Calculated properties

Q: What does DFT (PBE) give for Cd2ZnTe3 (Cm)?
A: The formation enthalpy is -0.45 eV atom⁻¹.

Task: estimate the DFT (PBEsol) result for HfMoN2 (P3m1) (biaxially strained by -0.8% in the (0001) plane).
Answer: volume per atom 10.6 A^3/atom

Q: What does DFT (PBE) give for MgZnO2 (P3m1) (-1% strain applied along the [0001] axis)?
A: The E_strain is 0.385 meV per atom and the uniaxial stress (tension positive) is -0.959 GPa.

Task: estimate the DFT (PBEsol) result for AlTaO4 (P-4m2) (remark: without LO-TO splitting).
Answer: highest optical phonon frequency at Γ 771 cm-1

Task: estimate the RPBE result for alpha-Si3N4.
Answer: electron effective mass m* 0.69 m0
As measured, Si3N4 (amorphous) has an electron mass of 0.5 m_e (film, approximate value).

Task: estimate the DFT (PBEsol) result for TiSiO4 (P63mc) (+1% biaxial strain in the (0001) plane).
Answer: unit-cell edge length a 5.666 Å, c lattice constant 9.039 Å, density 1.850 g/cc, mean nearest-neighbour distance 1.664 Å, shortest O nearest-neighbour distance 1.637 Å and maximum distance from O to its first-shell neighbors 1.809 Å

Task: estimate the DFT (PBEsol) result for Pb2HfRuO6 (Fm-3m) (+1.5% strain applied along the [110] axis).
Answer: calculated band-gap energy 0.00 eV

Q: What does MACE-MPA-0 (machine-learned potential) give for GaN (P-6m2)?
A: The volume per atom is 10.1 A^3/atom.
As measured, GaN (P63mc) has a volume of 11.52 Å³/atom (diffraction).

Task: estimate the PBE+D3(BJ) result for InSbS3 (C2/m).
Answer: directional harmonic mean hole mass ⟨1/m_h*⟩⁻¹ 0.713 m0

Q: What does DFT (PBE) give for TiWO5 (Pmn2_1)?
A: The calculated band-gap energy is 1.00 eV.

Task: estimate the MACE-MPA-0 (machine-learned potential) result for Sr2RuNbO6 (C2/m).
Answer: wavenumber of the lowest-lying optical phonon at the Brillouin zone centre (negative if imaginary) 53.25 cm-1

Task: estimate the PBE+U result for Na4Tl2Cr2O7 (P2/c).
Answer: volume per atom 16.9 A^3/atom